Simulation summary

orthorhombic SiGe (Imm2, orthorhombic) by DFT-r2SCAN (remark: without LO-TO splitting) → highest-frequency Γ mode without LO–TO splitting 468 cm⁻¹ [experiment: Si0.5Ge0.5 (diamond-type random alloy, Fd-3m): highest zone-centre phonon = 490 cm⁻¹ (film, 300 K, Raman scattering)]
tetragonal NaCs2AsBr2Cl4 (I4/mmm, tetragonal) by DFT-r2SCAN (remark: without LO-TO splitting) → highest-frequency Γ mode without LO–TO splitting 255 cm⁻¹